First-principles data

PET-OMat-S (machine-learned potential) predicts that SrAgMnAs2 (I-4m2) has a cell volume per atom of 22.3 Å³/atom.
DFT-r2SCAN predicts that Heusler LiAg2In (under uniaxial strain of -1% in the [111] direction) has an electronic density of states near the Fermi level (within about 0.2 eV) of 0.266 states/eV per atom, an average electron speed at the Fermi level of 12.95 10⁵ m/s, a strain energy of 0.731 meV/atom and an applied uniaxial stress (σ > 0 for tension) of -1.296 GPa.
GW (G₀W₀@PBE) predicts that ordered Ga0.5Al0.5N (No. 160) has a computed VBM–CBM gap of 4.09 eV.
PBEsol+SOC gives YSi2 (P6/mmm) an electronic density of states near the Fermi level (within about 0.2 eV) of 0.615 states/eV per atom.
DFT-PBEsol gives orthorhombic magnesium germanium nitride an electron effective mass of 0.24 m_e.
PET-OMat-S (machine-learned potential) predicts that ScPt2In3 (No. 160) has an enthalpy of formation of -0.66 eV/atom.
DFT-PBEsol predicts that Fe7Co (No. 187) has an enthalpy of formation of 0.01 eV/atom.
rev-vdW-DF2 predicts that MgGeO2 (No. 99) (under 1.5 GPa) (remark: doubtful) has a hole eff. mass (directional harmonic avg.) of 1.814 m_e.
DFT-PBE gives a 2D slab of BiSb3Se6 an electron affinity (EA) of 5.01 eV.
DFT (LDA) gives Co6TiSiGe5 (P6mm) (-0.75% uniaxial strain along [0001]) an electronic density of states near the Fermi level (within about 0.4 eV) of 0.771 states/eV per atom and a largest on-site spin moment of 0.000 μ_B.
AM05 predicts that ordered ZnS0.75Se0.25 (No. 156) (biaxially strained by +0.5% in the (0001) plane) has a strain energy of 0.343 meV/atom and an average of the two in-plane principal stresses (tension taken as positive) of 0.550 GPa.
DFT-r2SCAN gives CaMgHf2P4 (No. 123) (shear strain of +2.25% between the [110] and [001] directions) (remark: doubtful) an electronic density of states near the Fermi level (within about 0.2 eV) of 0.194 states/eV per atom.
DFT-PBE predicts that W3Ag (No. 10) (under uniaxial strain of -3% in the [010] direction) has a distance from Ag to its farthest first-shell neighbor of 3.413 Å and a mean ε_trans of 1.483 %.
DFT-PBE predicts that ordered GaP0.25As0.5Sb0.25 (No. 6) has a calculated density of 4.923 g/cm3, an avg. NN distance r_NN of 2.470 Å, a unit-cell parameter a of 7.116 Å, a lattice parameter b of 4.104 Å, a lattice parameter c of 7.122 Å and a β (conventional cell) of 109.5 °.
AM05 predicts that YLuO3 (P3m1) has a K_0 of 154 GPa.
HSE06@PBE predicts that ordered Ga0.75Al0.25As (No. 25) (+3% uniaxial deformation along [100], cell otherwise fixed) has a computed VBM–CBM gap of 1.24 eV. Experimentally, Ga0.75Al0.25As (alloy, F-43m) has a band gap of 1.81 eV (film, 300 K, direct, reflectivity).
SevenNet-0 (machine-learned potential) predicts that GaAl2BN4 (No. 156) has a cell volume per atom of 9.8 Å³/atom.
DFT-PBEsol predicts that Cd3HgS3Se (Pm) (+1.5% uniaxial strain along [001]) has an electron effective mass of 0.06 m_e.
PET-MAD-S 1.6 (machine-learned potential) gives ZrWS2 (Pmm2) (-1% uniaxial strain along [010]) a cell volume per atom of 15.9 Å³/atom.
DFT-PBE predicts that Ba2SrTi3O9 (P3m1) has an electron effective mass of 1.32 m_e.
DFT-PBE predicts that HfSnSiGeO8 (No. 44) has a hole eff. mass (directional harmonic avg.) of 1.564 m_e.
WC predicts that hexagonal trilithium phosphide (No. 194) has a cell volume per atom of 14.8 Å³/atom. As measured, Li3P (P63/mmc) has a volume of 14.63 Å³/atom (167 K, diffraction).
DFT-PBE predicts that Ba2SrZr3O9 (No. 65) (remark: doubtful) has a hole eff. mass (directional harmonic avg.) of 1.228 m_e.
LAK predicts that CsInHf2Se6 (Amm2) (at 4 GPa) has an electronic density of states near the Fermi level (within about 0.2 eV) of 0.137 states/eV per atom.
DFT-r2SCAN gives ordered Sr0.5Ca0.5RuO3 (No. 44) (under uniaxial strain of -0.75% in the [100] direction) a magnetization M of 0.40 Bohr magnetons per atom.
DFT-PBE predicts that NiPd (No. 166) has a cell volume per atom of 13.4 Å³/atom.
PET-OMat-S (machine-learned potential) predicts that Ni3Ag3Sn2 (No. 160) (under 20 GPa) has a cell volume per atom of 14.1 Å³/atom.
PET-OMat-S (machine-learned potential) gives MgCo3O4 (No. 6) an arithmetic mean of the Voigt and Reuss shear moduli of 30.60 GPa, a Young's modulus E in the Hill approximation of 85.10 GPa, a VRH Poisson's ratio of 0.390, a longitudinal sound velocity v_l (polycrystalline) of 6.168 km/s, a S-wave velocity of the polycrystalline material of 2.615 km/s and an elastic Debye temperature θ_D of 381.3 K.
DFT (LDA) gives PbTi2HfS6 (No. 123) (remark: doubtful) an electronic density of states near the Fermi level (within about 0.2 eV) of 0.647 states/eV per atom.
PET-OMat-S (machine-learned potential) gives MnFe2Pd4Ni5 (No. 99) (biaxially strained by -1.2% in the (110) plane) a strain energy of 2.936 meV/atom and an average of the two in-plane principal stresses (tension taken as positive) of -2.983 GPa.
HSE03 gives silver chromium diselenide (No. 160) (magnetic moments reversed on every other (10-11) plane) a largest on-site spin moment of 3.057 μ_B. Experiment gives AgCrSe2 (R3m) an ordered moment of 2.7 μB (for Cr, neutron diffraction).
MACE-MPA-0 (machine-learned potential) gives BaSrZrPbO6 (No. 216) (remark: without LO-TO splitting) a maximum zone-center phonon frequency (no LO-TO splitting) of 738 cm^-1.